Computed values

Compound  Space group  Theory  Mean atomic volume [Å³ per atom]  experimental value
tetragonal MgTi2Mo  P4/mmm  DFT-r2SCAN  17.7  -
orthorhombic RuB2  -  DFT-PBEsol  8.8  volume 8.97 Å³/atom (diffraction)
monoclinic Ag4C4N4Te3S  Pm  PET-MAD-S 1.6 (machine-learned potential)  24.2  -
tetragonal Au4Cu  I4/mmm  EAM (force field)  16.0  -
ZrSnSe4  Imm2  DFT (LDA)  23.2  -
SrSe  P63/mmc  DFT-HSE06  30.9  SrSe (Fm-3m): volume 30.23 Å³/atom (diffraction)
monoclinic Sr2UCu2S5  C2/m  MACE-MPA-0 (machine-learned potential)  21.9  -
Rh2Co  P-3m1  PET-OMat-S (machine-learned potential)  13.2  -
tetragonal MgZr  P4/nmm  DFT-PBEsol  22.2  -
tetragonal ordered MgIn0.75Ga0.25  P4/mmm  r2SCAN+rVV10  21.4  -
tetragonal Ba4MgIn  P4/mmm  N12  47.4  -
tetragonal V2CrCo  P4/mmm  PET-OMat-S (machine-learned potential)  12.1  -